Simulation summary

[DFT-LDA] rutile germania: calculated smallest direct gap = 1.470 eV; vs experiment: band gap = 4.68 eV (rutile, 10 K, optical absorption)
[DFT-LDA] cesium potassium hafnium fluoride (CsKHfF₆) in #156, -2.4% equibiaxial strain in (0001): calculated smallest direct gap = 7.138 eV
[GGA-PBEsol] ordered Cs₀.₅Rb₀.₅Ag₂I₃ in #38, uniaxial ε_[010] = +2.4%, ε⊥ = 0: calculated smallest direct gap = 2.209 eV
[GGA-PBE] Pb3Nb2O8 in C2: calculated smallest direct gap = 3.462 eV
[r²SCAN] ordered SrHf₀.₅Zr₀.₅O₃ in #123, same cell size and shape as Ba₂HfZrO₆: calculated smallest direct gap = 4.252 eV
[DFT-LDA] ordered Ga₀.₅In₁.₅O₃ in #8: calculated smallest direct gap = 0.941 eV
[GW (G0W0@PBE)] aluminum nitride (AlN) in #216, +1% equibiaxial strain in (111): calculated smallest direct gap = 5.511 eV; vs experiment: AlN (F-43m): smallest direct gap = 5.93 eV (film, spectroscopic ellipsometry)
[GW (G0W0@PBEsol)] beta-sodium disulfide, -1.5% equibiaxial strain in (112̄0): calculated smallest direct gap = 2.858 eV